First-principles data

Si6 Ta2 V1 (C222) was studied in PBEsol, where its volume equals 13.8 Å³ per atom.
Within MACE-MPA-0 (machine-learned potential), Co1 La4 O8 Pd1 (C2/m) is found to have a lowest optical phonon at the zone centre (negative if imaginary) of -159.5 cm⁻¹.
Within r²SCAN+rVV10, Ge1 S2 Zn1 (P4/nmm) (P = 2 GPa) is found to have a density of states within about 0.2 eV of the Fermi level of 0.226 states/eV per atom.
Within PBEsol, In4GaAs3Sb2 (Cm) (+0.8% biaxial strain in the (010) plane) is found to have a longest distance from Sb to its first shell of neighbours of 2.828 Å and a strain normal to the (010) plane of -0.537 %.
Within PBE, Al2 Ce1 O6 Pb1 (R32) is found to have a lattice constant a of 5.403 Å, a lattice constant c of 13.16 Å, a density of 7.448 g/cm³ and a mean distance to the nearest neighbour of 2.018 Å.
Li1 Na2 S3 (Amm2) ((001) in-plane biaxial strain of -1%) was studied in PBEsol, where its volume equals 19.8 Å³ per atom.
Within PET-OMat-S+D3(BJ) (machine-learned potential), ZnTe (F-43m) (at 1 GPa) is found to have a volume of 27.6 Å³ per atom. As measured, ZnTe (F-43m) at ambient pressure has a volume of 28.08 Å³/atom (diffraction).
Ni1 Si1 V1 (F-43m) was studied in PET-OMat-S (machine-learned potential), where its lowest optical phonon at the zone centre (negative if imaginary) equals 281.1 cm⁻¹.
Within PBE, Al1 In6 N3 Sb4 (Cm) (P = 0.5 GPa) is found to have a density of states within about 0.4 eV of the Fermi level of 0.246 states/eV per atom.
wurtzite aluminium phosphide (P6<sub>3</sub>mc) ((0001) in-plane biaxial strain of +2%) was studied in PBE, where its volume equals 21.8 Å³ per atom.
Within PBE, LuTeF (R-3m) is found to have a mean electron mass of 0.35 electron masses.
Within PBE, Ag2Sb (P4/nmm) is found to have a calculated band gap of 0.00 eV.
Within PBE+D3(BJ), VSe<sub>2</sub> (vanadium(IV) selenide) (P-3m1) (lattice parameters set to SnSe<sub>2</sub> values) is found to have a density of states within about 0.2 eV of the Fermi level of 1.171 states/eV per atom, a spin polarisation near the Fermi level of 83.11 % and a largest spin moment on one atom of 1.411 μB.
Within Tersoff (force field), high quartz (silicon dioxide) ((10-10) in-plane biaxial strain of -1.2%) is found to have an energy relative to the unstrained cell of 1.934 meV/atom and a mean in-plane stress, positive in tension of -1.807 GPa.
Mo1 N6 Nb5 (P-6m2) ((0001) in-plane biaxial strain of -3%) was studied in CHGNet 0.3.0 (machine-learned potential), where its energy relative to the unstrained cell equals 17.57 meV/atom and its mean in-plane stress, positive in tension equals -9.563 GPa.
Nb1 Re1 Si4 (C2/m) ((001) in-plane biaxial strain of +0.8%) was studied in PBE, where its lattice constant a equals 8.628 Å, its lattice constant b equals 3.255 Å, its lattice constant c equals 6.489 Å, its density equals 7.720 g/cm³, its mean distance to the nearest neighbour equals 2.641 Å and its shortest distance from Nb to its first shell of neighbours equals 2.647 Å.
As1 Ca1 I1 Zn1 (Pmm2) was studied in PBE+D3(BJ), where its energy of formation equals -0.73 eV per atom.
Nb1 Se8 V3 (C2/m) was studied in PBEsol, where its energy of formation equals -0.65 eV per atom.
Al1 Zn1 (Pm-3m) (lattice parameters set to ZnRh values) was studied in PBEsol, where its mean distance to the nearest neighbour equals 2.577 Å and its mean distance from the Al site to its 8 nearest neighbours equals 2.577 Å.
Ge2HfN4 (Cc) (+1.5% biaxial strain in the (100) plane) was studied in PBEsol, where its calculated band gap equals 1.43 eV.
ZrTi2PtSi4 (Pm) (-1.5% biaxial strain in the (001) plane) was studied in PBE, where its calculated band gap equals 0.00 eV.
Within PBE, Al1 Co6 Nb1 (P4/mmm) is found to have a net moment of 0.22 μB per atom.
Within PBE, cubic CsO<sub>4</sub>Cl (F-43m) ((111) in-plane biaxial strain of +3.6%) (remark: without LO-TO splitting) is found to have a top optical phonon of 1022 cm⁻¹.
In3 Pb1 (Cmmm) was studied in PET-OMAD-S (machine-learned potential) (remark: doubtful), where its energy of formation equals 0.00 eV per atom.
Within PBEsol, Lu1 O3 Y1 (I4/mcm) (lattice parameters set to LaLuO<sub>3</sub> values) (remark: doubtful) is found to have a calculated band gap of 2.41 eV.
Within r²SCAN, K2Mn3Ge5O14 (P-1) is found to have a largest spin moment on one atom of 4.500 μB.
Within MACE-MPA-0 (machine-learned potential), B3 N2 P1 (Imm2) (applied [001]–[100] shear of +1.5%) is found to have an energy relative to the unstrained cell of 0.774 meV/atom and a shear stress of 2.037 GPa.
Within optB88-vdW, orthorhombic zinc silicon nitride (Pna2<sub>1</sub>) (+1.5% [100] uniaxial strain) is found to have a mean electron mass of 0.33 electron masses.
Ag1 Br1 Cl1 Na1 (R3m) was studied in r²SCAN, where its calculated band gap equals 2.87 eV.
N5 Sc4 Y1 (C2/m) ((001) in-plane biaxial strain of -1%) was studied in LDA, where its volume equals 11.4 Å³ per atom.
Within r²SCAN, BaCoS2 (P4/nmm) is found to have a density of states within about 0.2 eV of the Fermi level of 0.480 states/eV per atom, a spin polarisation near the Fermi level of -17.44 % and a largest spin moment on one atom of 1.486 μB. In the lab, it shows an ordered moment of 3 μB (for Co, roughly, by neutron diffraction, on a powder).
ordered PtS<sub>0.75</sub>Se<sub>0.75</sub>Te<sub>0.5</sub> (Pm) (+3% [100] uniaxial strain) was studied in vdW-DF-C09 (remark: doubtful), where its density of states within about 0.4 eV of the Fermi level equals 0.261 states/eV per atom.